PET-OMAD-S (machine-learned potential) predicts that Ca2CdSnS4 (P4/mmm) has a bulk modulus of 63 GPa.

GLLB-SC gives hexagonal Na3Sb (P63/mmc) a directionally averaged hole effective mass (harmonic mean) of 0.451 mₑ.

PBEsol predicts that BaCaTi2O6 (I-42m) (+2.4% biaxial strain in the (100) plane) (remark: doubtful) has an energy relative to the unstrained structure of 15.11 meV per atom.

r2SCAN+D3(BJ) predicts that LiAuSb (P4/nmm, tetragonal) has a volume per atom of 22 Å³/atom.

HSE06+D3(BJ) predicts that cesium germanium iodide (CsGeI₃) (P4/mbm, tetragonal) has a theoretical min. direct gap of 0.972 eV. Experiment gives CsGeI3 (R3m) a band gap of 1.6 eV.

MACE-MPA-0 (machine-learned potential) predicts that In₅PAs₂Sb₂ (R3m, rhombohedral) (biaxially strained by +2% in the (0001) plane, cell otherwise fixed) has an energy relative to the unstrained structure of 8.480 meV per atom and a mean in-plane stress (negative in compression) of 2.071 GPa.

PBE predicts that Cd₇S₃Se₂Te₂ (Imm2, orthorhombic) ((010) biaxial strain, ε = -0.5%) has a volume per atom of 30 Å³/atom.

r2SCAN+rVV10 predicts that CoNiGeSi (P2₁, monoclinic) ((010) biaxial strain, ε = -0.5%) has a density of states within about 0.2 eV of the Fermi energy of 0.443 states/eV per atom.